First-principles data

DFT-LDA run on YMo6S8 in R-3 finished: density = 5.960 g/cm³, mean distance to the nearest neighbour = 2.411 Å, lattice constant a = 8.901 Å, lattice constant c = 11.22 Å, mean distance from the Y site to its 8 nearest neighbours = 2.849 Å; vs expt.: a = 9.08, c = 11.25 Å (rhombohedral, hexagonal axes)
DFT-LDA run on SnGe7Se8 in Cm (remark: doubtful: it includes the strain energy of another functional's geometry) finished: formation energy = -0.19 eV per atom
GGA-PBEsol run on Ir2Ni2SiGe3 in Pm, at 4 GPa (remark: doubtful: the k-mesh, or the interpolation on it, may be too coarse) finished: density of states within about 0.2 eV of the Fermi level = 0.323 states/eV per atom
RPBE run on L10 FePt finished: volume = 14.4 Å³ per atom; vs expt.: volume 13.70 Å³/atom (diffraction)
Stillinger-Weber (force field) run on WSeTe, sheet, +1% biaxial strain in its plane finished: energy relative to the unstrained cell = 2.606 meV/atom, mean in-plane stress, positive in tension = 1.215 N/m
r²SCAN+D3(BJ)-ATM+SOC run on pyrite IrO2, (111) in-plane biaxial strain of +1% (remark: doubtful) finished: density of states within about 0.4 eV of the Fermi level = 0.583 states/eV per atom
GW (G₀W₀@LDA) run on cubic perovskite BaTiO3, (001) in-plane biaxial strain of +0.75% finished: computed smallest direct gap = 3.225 eV; vs expt.: unstrained BaTiO3 (Pm-3m): band gap 3.41 eV (thermal gap from high-temperature equilibrium conductivity (above 600 C), conductivity minimum vs PO2)
DFT-LDA run on γ-InSe in R3m finished: volume = 28.2 Å³ per atom